We ran r2SCAN+SOC on Zr2GeC MAX phase and found that its volume is 16.6 Å³ per atom.
We ran DFT-HSE06 on Ag7Ge (Fm-3m) (-0.5% biaxial strain in the (001) plane) and found that its density of states within about 0.2 eV of the Fermi level is 0.302 states/eV per atom.
We ran rigid-ion Morse (force field) on bunsenite (nickelous oxide) (biaxially strained by -0.8% in the (001) plane) (remark: not the ground state; without LO-TO splitting) and found that its top optical phonon is 385 cm⁻¹. In the lab, NiO (Fm-3m) shows a highest zone-centre phonon of 399 cm⁻¹ (at room temperature, by infrared reflectivity, on a single crystal).
We ran evGW0@PBEsol on ordered Ba0.5Sr0.5CuO4 (P1, no. 1) and found that its calculated smallest direct gap is 2.178 eV.
When PdTeO3 (P21/m, no. 11) is calculated with N12, the calculated smallest direct gap is 0.824 eV.
When NbW2Ge2Si4 (Fmm2, no. 42) (under uniaxial strain of -2.25% in the [010] direction, other dimensions fixed) is calculated with DFT-PBEsol, the density of states within about 0.2 eV of the Fermi level is 0.281 states/eV per atom, the energy relative to the unstrained cell is 11.05 meV/atom and the uniaxial stress, positive in tension is -11.51 GPa.
When ZrTaCrC (P-6m2, no. 187) is calculated with BEEF-vdW, the density of states within about 0.2 eV of the Fermi level is 1.071 states/eV per atom, the spin polarisation near the Fermi level is -0.91 % and the largest spin moment on one atom is 0.828 μB.
When ordered Hf0.25Zr0.75S1.5Se0.5 (R-3m, no. 166) is calculated with DFT-HSE06, the energy of formation is -1.68 eV per atom.
When Sn2Pb3Si3 (Amm2, no. 38) (biaxially strained by -1.5% in the (001) plane) is calculated with DFT-PBEsol, the energy relative to the unstrained cell is 2.858 meV/atom and the mean in-plane stress, positive in tension is -0.988 GPa.
When SrCu2Se4 (I41/a) is calculated with DFT-r2SCAN, the energy of formation is -0.69 eV per atom.
We ran DFT-r2SCAN on Pb3Be2S5 (I4/mmm, no. 139) and found that its mean electron mass is 0.37 electron masses.
We ran DFT-HSE06 on Ba3Pd2P4 (C2/m) (remark: doubtful) and found that its density of states within about 0.2 eV of the Fermi level is 0.153 states/eV per atom.
We ran SCAN on hafnium germanate (HfGeO4) (C2/m, no. 12) and found that its hole mass (harmonic mean over directions) is 2.281 m_e.
When C8H7ClO2Ru (P-1) (at 4 GPa) is calculated with HSE06+D3, the lattice constant a is 6.173 Å, the lattice constant b is 7.165 Å, the lattice constant c is 8.896 Å, the density is 2.461 g/cm³, the mean distance to the nearest neighbour is 1.220 Å and the shortest distance from C to its first shell of neighbours is 1.072 Å.
We ran DD-RSH-CAM on C8H16N2O8S2 (P-1, no. 2) (at 2 GPa) and found that its calculated band gap is 6.66 eV.
When Mg4RuZn3 (P4/mmm) is calculated with DFT-PBEsol, the density of states within about 0.2 eV of the Fermi level is 0.426 states/eV per atom.
When Co3Au3Sn2 (Pm, no. 6) is calculated with DFT-HSE06, the calculated band gap is 0.00 eV.
When In6Se5 (C2/m, no. 12) is calculated with DFT-PBEsol, the calculated band gap is 0.00 eV.
When CoPt5Zn4 (P4/mmm, no. 123) is calculated with PBEsol+DMFT, the largest lasting moment of a d shell in the paramagnet is 1.816 μB and the largest instantaneous moment of a d shell is 1.962 μB.
When BeZnSeTe (Pmm2, no. 25) ((010) in-plane biaxial strain of -3%, no out-of-plane cell relaxation) is calculated with GW (G0W0@HSE06), the calculated band gap is 2.51 eV.
When ordered Mg0.5Hg0.25Zn0.25S (R3m, no. 160) (R3m-type order, 30% pairs of dissimilar atoms) is calculated with DFT-HSE06, the energy of formation is -1.05 eV per atom.
We ran DFT-r2SCAN on RaCrS2 (P4/nmm) (+3% biaxial strain in the (001) plane) and found that its density of states within about 0.2 eV of the Fermi level is 0.226 states/eV per atom, its spin polarisation near the Fermi level is 100 %, its largest spin moment on one atom is 3.545 μB, its orbital moment of the most magnetic element is -0.022 μB, its energy relative to the unstrained cell is 20.10 meV/atom and its mean in-plane stress, positive in tension is 3.918 GPa.
We ran SOGGA11 on PbHg2S2Se (Cmc21) and found that its energy of formation is -0.24 eV per atom.
When ordered NiSi0.25Ge0.75 (Pm, no. 6) (biaxially strained by +1.5% in the (010) plane) is calculated with DFT-r2SCAN (remark: doubtful), the energy relative to the unstrained cell is 3.418 meV/atom.
We ran SCAN0 on NiPtO4 (P-3m1) and found that its calculated smallest direct gap is 2.529 eV.
We ran DFT-HSE06 on LaHfSbO6 (P312) (-1% biaxial strain in the (11-20) plane) and found that its volume is 14.2 Å³ per atom.
We ran SevenNet-0 (machine-learned potential) on AgIn2Bi (R3m, no. 160) and found that its energy of formation is 0.01 eV per atom.
We ran DFT (LDA) on tetragonal dimolybdenum boride (I4/mcm, no. 140) and found that its volume is 11.8 Å³ per atom. As measured, it has a volume of 12.15 Å³/atom (diffraction).
When ordered Ga0.5Al0.5P (P3m1, no. 156) (biaxially strained by -2% in the (0001) plane) is calculated with GFN1-xTB (tight binding), the energy relative to the unstrained cell is 8.933 meV/atom and the mean in-plane stress, positive in tension is -3.408 GPa.
When MgZrS2 (P63/mmc, no. 194) is calculated with vdW-DF2, the volume is 19.2 Å³ per atom.
We ran DFT (LDA) on GeBi2Sb2Te7 (P-3m1, no. 164) (under uniaxial strain of -2.25% in the [11-20] direction, other dimensions fixed) and found that its energy relative to the unstrained cell is 4.628 meV/atom and its uniaxial stress, positive in tension is -2.174 GPa.
When K2ZrTaO6 (Fm-3m, no. 225) is calculated with N12, the volume is 13.4 Å³ per atom.